WC run on ordered Hf0.75Zr0.25O2 [No. 111], -2.25% biaxial strain parallel to (001) finished: directionally averaged hole effective mass (harmonic mean) = 1.221 m_0
GGA-PBEsol run on ordered Si0.5Ge0.5 [No. 44], [100] axis strained uniaxially by +1.6% finished: lattice parameter a = 3.985 Å, cell parameter along the b axis = 3.922 Å, c = 27.46 Å, volumetric mass density = 3.897 g/cm3, average nearest-neighbor distance = 2.396 Å, minimum distance from Ge to its nearest neighbors = 2.396 Å
RPBE run on BaIn2P2 [No. 194] finished: C44 = 25.75 GPa, Poisson's ratio (Hill) = 0.227, polycrystalline longitudinal elastic wave velocity vl = 4.113 km s⁻¹, polycrystalline transverse sound velocity = 2.446 km s⁻¹, elastic Debye temperature θD = 259.7 K
PET-OMAD-S (machine-learned potential) run on Ti3CN2 [P-3m1] finished: V/N = 9.5 A^3/atom
PBEsol+D3 run on gamma-Si3N4 [Fd-3m] finished: electron effective mass m* = 0.37 m_0 [observed: Si3N4 (amorphous): electron mass 0.5 m_e (film, approximate value)]
PBE0 run on CoSSb [No. 198], -2.4% biaxial strain parallel to (001) finished: computed VBM–CBM gap = 1.90 eV [observed: CoSSb (Pbca): band gap 0.69 eV (undoped, from high-temperature resistivity, Arrhenius fit of resistivity)]
GGA-PBEsol run on K4PtNiH4 [P4/mmm], -2% uniaxial strain along [110] finished: V/N = 19.1 A^3/atom
GGA-PBE run on CdPtS2 [No. 123] finished: frequency of the lowest Γ-point optical mode (negative values denote imaginary frequencies) = 51.80 cm⁻¹
PET-OMAD-S (machine-learned potential) run on Al2AsGa2N3 [No. 8], [001] axis strained uniaxially by +1.5% finished: V/N = 13.5 A^3/atom
GGA-PBEsol run on O3PbZr [No. 99] finished: V/N = 14.4 A^3/atom [observed: O3PbZr (Pbam): volume 14.27 Å³/atom (100 K, diffraction)]
GGA-PBE run on MgCoCu2 [P-42m] finished: V/N = 13.2 A^3/atom
r²SCAN run on Al6TaTi2 [No. 21], under 5 GPa pressure finished: electronic density of states near the Fermi level (within about 0.2 eV) = 0.991 states/eV per atom
PET-OMat-S (machine-learned potential) run on ordered Sn0.5Si1.5Ge3Pb [No. 157], -1.6% biaxial strain parallel to (0001) (remark: without LO-TO splitting) finished: top zone-centre optical mode = 344 cm⁻¹
GGA-PBE run on AlB2P2Sb [No. 156], under 10 GPa pressure finished: lattice parameter a = 3.510 Å, c = 8.801 Å, volumetric mass density = 4.107 g/cm3, average nearest-neighbor distance = 2.077 Å, minimum distance from P to its nearest neighbors = 1.921 Å, longest P bond length in the first coordination shell = 2.320 Å
rev-vdW-DF2 run on h-BN, +1.6% [11-20] uniaxial strain, lateral dimensions fixed finished: frequency of the lowest Γ-point optical mode (negative values denote imaginary frequencies) = 36.64 cm⁻¹
HSE06@PBE run on ordered Ba0.5Sr0.5HfO3 [No. 123], -2% biaxial strain parallel to (001) finished: computed direct band gap = 5.636 eV
GFN1-xTB (tight binding) run on Bi2Se [P-3m1], -2.4% biaxial strain in the (10-10) plane finished: strain energy Es = 6.231 meV per atom, ⟨σ∥⟩ (tension positive) = -2.053 GPa
GGA-PBEsol run on AsCd3Sb [No. 67], under 3 GPa pressure finished: electronic density of states near the Fermi level (within about 0.2 eV) = 0.281 states/eV per atom
GGA-PBE run on O4WZr [No. 13] finished: volumetric mass density = 6.869 g/cm3, average nearest-neighbor distance = 2.020 Å, lattice parameter a = 5.717 Å, cell parameter along the b axis = 5.732 Å, c = 5.770 Å, β (conventional cell) = 119.9 degrees
GGA-PBE run on BaI4Li2 [No. 111] finished: volumetric mass density = 3.328 g/cm3, average nearest-neighbor distance = 2.889 Å, lattice parameter a = 6.556 Å, c = 7.647 Å, avg. NN distance at the Ba site (4 neighbors) = 3.332 Å
EAM (force field) run on Al4Cu3Ti7 [No. 99], -2% biaxial strain parallel to (001) finished: strain energy Es = 2.493 meV per atom, ⟨σ∥⟩ (tension positive) = -1.350 GPa
LDA run on NbSTe [No. 164], P3m1-type order, 25% pairs of dissimilar atoms (remark: doubtful: it includes the strain energy of another functional's geometry) finished: ΔE relative to the P-6m2 ordered structure (30% unlike pairs) = -23.45 meV per atom
PET-MAD-S 1.6 (machine-learned potential) run on CN4Si2 [No. 41], -2.4% biaxial strain parallel to (001) finished: strain energy Es = 15.43 meV per atom, ⟨σ∥⟩ (tension positive) = -6.864 GPa
PBE+D3(BJ) run on TaMoN2Cl2 [P-6m2] finished: volumetric mass density = 7.154 g/cm3, average nearest-neighbor distance = 2.300 Å, lattice parameter a = 3.078 Å, c = 10.63 Å, avg. NN distance at the Cl site (3 neighbors) = 2.495 Å
GGA-PBEsol run on ordered Ge1.5Si1.5N4 [No. 5], -2% biaxial strain parallel to (100) finished: V/N = 10.2 A^3/atom
LDA run on LaO3Sc [No. 156] finished: V/N = 13.2 A^3/atom [observed: LaO3Sc (Pnma): volume 13.31 Å³/atom (diffraction)]
GGA-PBEsol run on CaGe2HfMg [No. 65], +2% biaxial strain in (001), no Poisson relaxation finished: average nearest-neighbor distance = 2.755 Å, minimum distance from Ca to its nearest neighbors = 2.954 Å, longest Ca bond length in the first coordination shell = 3.301 Å
r²SCAN run on In2AlAsSb2 [P3m1], +2% biaxial strain in the (0001) plane finished: V/N = 31.9 A^3/atom
MEAM (force field) run on 4H-CSi [No. 186], initial space group P63mc finished: energy per atom referenced to the R3m structure = 2.19 meV per atom
LDA run on Ga2InAl2N5 [R3m], +2% biaxial strain in the (0001) plane finished: V/N = 9.7 A^3/atom
SCAN run on BiAlO3 [I4/mcm], on the lattice of InAlO3 finished: computed direct band gap = 2.354 eV
GGA-PBE run on Ge2IrNiPd2 [No. 187] finished: electronic density of states near the Fermi level (within about 0.2 eV) = 0.489 states/eV per atom